First-principles data

- Ta3In (P4/mmm), (100) in-plane biaxial strain of -1.2%: GGA-PBEsol DOS within ~0.2 eV of E_F 0.579 states/eV per atom, Fermi-surface average of v_F 3.546 10⁵ m/s, energy relative to the unstrained structure 3.846 meV atom⁻¹, average in-plane stress (tensile positive) -2.570 GPa
- EuFeGe3 (I4mm): PBEsol+U+SOC DOS within ~0.2 eV of E_F 0.732 states/eV per atom, highest spin magnetic moment among all atomic sites 6.630 Bohr magnetons, magnitude of the largest atomic orbital magnetic moment 0.103 Bohr magnetons
- Sr2Au2ZnSi5 (Amm2), -0.5% axial strain in the [100] direction: r²SCAN DOS within ~0.2 eV of E_F 0.349 states/eV per atom, energy relative to the unstrained structure 0.155 meV atom⁻¹, uniaxial stress σ (positive in tension) -0.363 GPa
- AlGe (Cm): optPBE-vdW DOS within ~0.2 eV of E_F 0.213 states/eV per atom, Fermi-surface average of v_F 10.06 10⁵ m/s
- ZnLaSn (P4/nmm): HISS+SOC DOS within ~0.2 eV of E_F 0.423 states/eV per atom
- Ta3Nb2Zn (P4/mmm): LDA+SOC DOS within ~0.2 eV of E_F 0.964 states/eV per atom
- Hf2CSn MAX phase: r2SCAN+SOC DOS within ~0.2 eV of E_F 0.357 states/eV per atom
- In3Te4 (R-3m), +1.5% axial strain in the [1-100] direction: r2SCAN+D3(BJ) DOS within ~0.2 eV of E_F 0.205 states/eV per atom, energy relative to the unstrained structure 1.223 meV atom⁻¹, uniaxial stress σ (positive in tension) 0.803 GPa
- AlHfPtPd (F-43m): TM DOS within ~0.2 eV of E_F 0.543 states/eV per atom, Fermi-surface average of v_F 4.916 10⁵ m/s
- La3CaMg2 (P4/mmm): r²SCAN DOS within ~0.2 eV of E_F 0.813 states/eV per atom, unscreened plasma energy averaged over polarisation directions 2.172 eV, intraband plasma energy for polarisation parallel to the basal plane 2.606 eV, product of resistivity and electron mean free path, averaged over directions 36.33 10⁻¹⁶ Ω m², ρλ perpendicular to the c-axis 25.69 10⁻¹⁶ Ω m², ρλ figure of merit for c-axis transport 211.4 10⁻¹⁶ Ω m²
- TiNbMoCu (F-43m): optB88-vdW DOS within ~0.2 eV of E_F 0.986 states/eV per atom, Fermi-surface average of v_F 3.408 10⁵ m/s
- ScZrRuCo (P4mm), +2.4% biaxial strain in the (100) plane: WC DOS within ~0.2 eV of E_F 0.462 states/eV per atom, Fermi-surface average of v_F 3.219 10⁵ m/s
- Heusler Co2FeIn (Fm-3m): r²SCAN DOS within ~0.2 eV of E_F 0.677 states/eV per atom, Fermi-surface average of v_F 3.595 10⁵ m/s, spin polarisation near the Fermi level -50.44 %, highest spin magnetic moment among all atomic sites 3.066 Bohr magnetons
- LaNiZnAl (R3m): GGA-PBEsol DOS within ~0.2 eV of E_F 0.800 states/eV per atom, Fermi-surface average of v_F 3.017 10⁵ m/s, Hill shear modulus 30.44 GPa, Hill-averaged Young's modulus 80.82 GPa, single-crystal elastic constant C11 145.4 GPa, single-crystal elastic constant C12 60.92 GPa
- Sc5Co4Cu (P4/mmm): SG4 DOS within ~0.2 eV of E_F 0.524 states/eV per atom
- NbIr (P2/m): GGA-PBEsol DOS within ~0.2 eV of E_F 0.991 states/eV per atom
- CaIrSn (P4/nmm), +3% biaxial strain in (001), no Poisson relaxation: HSE DOS within ~0.2 eV of E_F 0.386 states/eV per atom, energy relative to the unstrained structure 25.17 meV atom⁻¹, average in-plane stress (tensile positive) 5.423 GPa
- Sc4CS2 (Cmmm), on the lattice of Y4CS2: r²SCAN DOS within ~0.2 eV of E_F 0.765 states/eV per atom
- Hf2SiO (P63/mmc): r2SCAN+SOC DOS within ~0.2 eV of E_F 0.266 states/eV per atom
- ZnPd2Cu (Fm-3m): LDA DOS within ~0.2 eV of E_F 0.164 states/eV per atom, Fermi-surface average of v_F 9.981 10⁵ m/s
- In (I4/mmm): OFR2 DOS within ~0.2 eV of E_F 0.410 states/eV per atom, Fermi-surface average of v_F 16.03 10⁵ m/s, unscreened plasma energy averaged over polarisation directions 10.46 eV, intraband plasma energy for polarisation parallel to the basal plane 10.44 eV, c-axis unscreened plasma energy 10.51 eV, product of resistivity and electron mean free path, averaged over directions 7.338 10⁻¹⁶ Ω m² [measured: plasma energy = 10.9 eV (unrestricted Drude plus two-Lorentz fit)]
- InGa4Bi5 (I-4m2): HISS DOS within ~0.2 eV of E_F 0.020 states/eV per atom
- LaZn4 (I4/mmm): r2SCAN+D4+SOC DOS within ~0.2 eV of E_F 0.311 states/eV per atom
- Sn2GeSi (Pmm2), -2.25% axial strain in the [010] direction: r²SCAN DOS within ~0.2 eV of E_F 0.041 states/eV per atom, energy relative to the unstrained structure 4.657 meV atom⁻¹, uniaxial stress σ (positive in tension) -2.296 GPa